Ag3 As1 Ca3 P1 Sb1 (P-6, #174)
functional: rSCAN
volume: 22.0 Å³ per atom

Se (P3121)
functional: r2SCAN+D3(BJ)
remark: doubtful: it relaxed to a cell whose proportions differ from the given one's by over 8%
volume: 26.9 Å³ per atom
experiment: volume 27.10 Å³/atom (diffraction)